DFT results

hexagonal-diamond germanium, uniaxial [11-20] strain of +2.4%
functional: DFT-PBE
E(ε) − E(0): 4.373 meV per atom
uniaxial stress (tension positive): 2.490 GPa

tetragonal Au2MgSnTe4 (space group I-42m), P = 1 GPa
functional: DFT-PBEsol
computed VBM–CBM gap: 0.00 eV

cubic PbMoO3, P = 4 GPa
functional: DFT-PBEsol
computed VBM–CBM gap: 0.00 eV

orthorhombic Ni5Ga3Pb2 (space group Cmcm)
functional: DFT-PBE
E_form: -0.13 eV/atom

orthorhombic K2LiSb (space group Cmcm)
functional: DFT-PBE
remark: doubtful
mean high-frequency relative permittivity: 6.810
direction-averaged n(0): 2.610

rock-salt TiN (space group Fm-3m)
functional: DFT-PBE
ρ: 5.349 g/cm³
mean nearest-neighbour distance: 2.126 Å
length of lattice vector a: 4.251 Å
⟨d_NN⟩ (Ti site, 6-fold coordination): 2.126 Å
experiment: density 5.39 g/cm³ (cubic, 298 K, from lattice constants), a = 4.23 Å

rhombohedral InBPSb (space group R3m), P = 6 GPa
functional: DFT-PBEsol
ΔV/V_0: -6.516 %

tetragonal Ni3Cu3Al2 (space group P-4m2), -1.5% isotropic strain within the (110) plane
functional: DFT-PBE
density of states within about 0.2 eV of the Fermi energy: 0.344 states/eV per atom

monoclinic Si5C7 (space group Cm), +1% isotropic strain within the (010) plane
functional: SevenNet-l3i5 (machine-learned potential)
average volume per atom: 11.1 Å3/atom

trigonal Zr2Pt3S2Se8 (space group P-3m1), uniaxial [11-20] strain of +2.4%
functional: PBE+D3(BJ)
density of states within about 0.4 eV of the Fermi energy: 0.197 states/eV per atom
E(ε) − E(0): 4.475 meV per atom
uniaxial stress (tension positive): 2.802 GPa

tetragonal TaTiNb2Cu4 (space group P4mm), P = 8 GPa
functional: DFT (r2SCAN)
ΔV/V_0: -4.174 %

monoclinic LN (space group C2/m), uniaxial [010] strain of +1%
functional: DFT-PBEsol
remark: doubtful
effective mass of electrons: 3.61 m_0

orthorhombic cobalt(II) sulfate (space group Cmcm), FM
functional: DFT (r2SCAN)
highest spin moment of any atom: 2.731 μB
experiment: CoSO4 (CrVO4 type, Cmcm): ordered moment 3.3 μB (for Co)

orthorhombic Ag5SbS4 (space group Cmc21), -2% isotropic strain within the (010) plane
functional: DFT-PBEsol
computed VBM–CBM gap: 0.55 eV
experiment: unstrained Ag5SbS4 (stephanite, Cmc21): band gap 1.6 eV

hexagonal ordered Na0.5Li0.5S (space group P63/mmc), +0.75% isotropic strain within the (0001) plane
functional: DFT (LDA)
average volume per atom: 18.3 Å3/atom

rhombohedral ZrSi3O8 (space group R3m), P = 1.5 GPa
functional: rVV10
computed VBM–CBM gap: 4.08 eV

Pb2SSe (space group P-4m2)
functional: DFT-PBEsol
remark: doubtful: it includes the strain energy of another functional's geometry
E_form: -0.27 eV/atom

orthorhombic TaMnGa2 (space group Cmmm)
functional: DFT-PBEsol
average volume per atom: 14.6 Å3/atom

SrNi2Ag3 (space group P6/mmm), +1% biaxial strain in the (0001) plane, other dimensions held
functional: DFT-PBEsol
computed VBM–CBM gap: 0.00 eV

RuWO5 (space group Amm2)
functional: DFT-PBEsol
average volume per atom: 12.8 Å3/atom

Pb3ZrTi2O9 (space group P4/mmm)
functional: DFT-PBEsol
E_form: -2.39 eV/atom

titania-II, -1.2% isotropic strain within the (010) plane
functional: DFT-PBEsol
length of lattice vector a: 4.487 Å
b lattice parameter: 5.568 Å
length of lattice vector c: 4.827 Å
ρ: 4.399 g/cm³
mean nearest-neighbour distance: 1.863 Å
shortest Ti–neighbor distance in the first coordination shell: 1.863 Å
experiment: TiO2 (Pbcn): a = 4.531, b = 5.501, c = 4.906 Å (powder, on the paper's own axes); unstrained TiO2 (columbite TiO2-II, Pbcn): density 4.33 g/cm³

hexagonal LiMg7 (space group P-6m2)
functional: DFT (r2SCAN)
incompressibility: 36 GPa

orthorhombic Na2GeS3 (space group Cmc21), constrained to the Ag2GeS3 lattice
functional: DFT (r2SCAN)
mean nearest-neighbour distance: 2.331 Å
⟨d_NN⟩ (Na site, 4-fold coordination): 2.693 Å